DFT results

With PET-OMat-S (machine-learned potential), we obtain for TiFe3Al2 in P4/mmm a bulk modulus of 160 GPa.
With HSE, we obtain for Mn6NO in R-3 (remark: not the ground state; doubtful) a calculated band gap of 0.0 eV.
Calculations on NbRuCoPt in Pmmm (+3% biaxial strain in the (001) plane) with r²SCAN yield a lattice constant a of 3.854 Å, a lattice constant b of 3.885 Å, a lattice constant c of 3.858 Å, a density of 12.88 g/cm³, a mean distance to the nearest neighbour of 2.727 Å and a shortest distance from Nb to its first shell of neighbours of 2.727 Å.
With DD-r2SCANH, we obtain for CrFCl2 in Immm (+2% biaxial strain in the (001) plane) a net magnetic moment of 0.8 μB/atom.
Experimentally, Ni2GeO4 (cubic, Fd-3m) at ambient pressure has an ordered moment of 2.2 μB (for Ni, 4.2 K). With AM05, we obtain for spinel nickel germanate (at 5 GPa) a largest spin moment on one atom of 1.536 μB.
With GGA-PBEsol, we obtain for CdRhF6 in P-31c a net magnetic moment of 0.1 μB/atom.
With PET-MAD-S 1.6 (machine-learned potential), we obtain for Li2KICl2 in I-42m an elastic constant C11 of 20.71 GPa, an elastic constant C12 of 21.69 GPa, an elastic constant C13 of 15.27 GPa, an elastic constant C33 of 29.04 GPa and an elastic constant C44 of 1.69 GPa.
With r²SCAN, we obtain for Na2SrBe2F8 in R-3m (+1.2% shear strain between [11-20] and [1-100]) an energy relative to the unstrained cell of -6.755 meV/atom and a shear stress of 0.196 GPa.
With HSE, we obtain for NaFeS2 in I-42d (on the lattice of AgFeS2) a calculated smallest direct gap of 2.747 eV and a largest spin moment on one atom of 3.691 μB.
Experiment gives Ge (Fd-3m) a density of 5.35 g/cm³ (diamond type) and a = 5.65 Å (diamond, 290 K). Calculations on germanium with r²SCAN yield a density of 5.274 g/cm³, a mean distance to the nearest neighbour of 2.458 Å, a lattice constant a of 5.677 Å and a mean distance from the Ge site to its 4 nearest neighbours of 2.458 Å.
With SCAN+rVV10, we obtain for SiPd2 in I4/mmm (+1.12% shear strain between [100] and [001]) a density of states within about 0.2 eV of the Fermi level of 0.326 states/eV per atom, an energy relative to the unstrained cell of 0.447 meV/atom and a shear stress of 0.847 GPa.
Calculations on Mg3WN4 in C2/m (-0.5% biaxial strain in the (001) plane) with HSE yield a volume of 12 Å³/atom.
With HSE, we obtain for AgZnAlSe3 in Cm (Cm order with 57% unlike pairs) a formation energy of -0.8 eV/atom.
Calculations on MoCoNi2Si5 in Imm2 with GFN1-xTB (tight binding) yield a volume of 15 Å³/atom.
Calculations on CuSn2 in Fm-3m with vdW-DF-C09 yield a shear modulus (Hill average) of 8.62 GPa, a Young's modulus (Hill average) of 24.83 GPa, an elastic constant C11 of 110.0 GPa, an elastic constant C12 of 49.24 GPa, an elastic constant C44 of 2.33 GPa and a Poisson's ratio (Hill average) of 0.441.
With r²SCAN, we obtain for Mn4FeRu3Ni4In4 in P-43m a net magnetic moment of 1.2 μB/atom.
With HSE, we obtain for LiTiPO in Pmma a calculated band gap of 0.0 eV.
In experiments on unstrained Ba2Si3O8 (P21/c), the static permittivity is 8.2 (polycrystal, 98.6% dense, Hakki-Coleman resonator). With GGA-PBEsol, we obtain for Ba2Si3O8 in P21 (-0.75% biaxial strain in the (001) plane) a static dielectric constant of 9.
With M06-SX, we obtain for Zr4Rh4Sb3As in P-43m a calculated smallest direct gap of 1.663 eV.
Calculations on Li3BiO4 in P2/c with GGA-PBEsol yield a mean electron effective mass of 0.48 m_e.
With MACE-MPA-0 (machine-learned potential), we obtain for HfNb5WN7 in I4mm an elastic constant C44 of 74.66 GPa, a Poisson's ratio (Hill average) of 0.344, a longitudinal speed of sound in a polycrystal of 6.814 km/s, a transverse speed of sound in a polycrystal of 3.324 km/s and an elastic Debye temperature of 498.2 K.
With PET-OMat-S (machine-learned potential), we obtain for LiAgScAlS4 in I-4 (on the lattice of LiAgAlGaS4) an elastic constant C44 of 14.98 GPa, a Poisson's ratio (Hill average) of 0.404, a longitudinal speed of sound in a polycrystal of 4.952 km/s, a transverse speed of sound in a polycrystal of 1.988 km/s and an elastic Debye temperature of 242.6 K.
With SCAN, we obtain for YHfPt6 in P4/mmm a density of states within about 0.2 eV of the Fermi level of 0.496 states/eV per atom.
Calculations on C12H7NO3 in P-1 (at 2 GPa) with HSE06+D3 yield a longest distance from C to its first shell of neighbours of 1.441 Å and a change in volume of -10.89 %.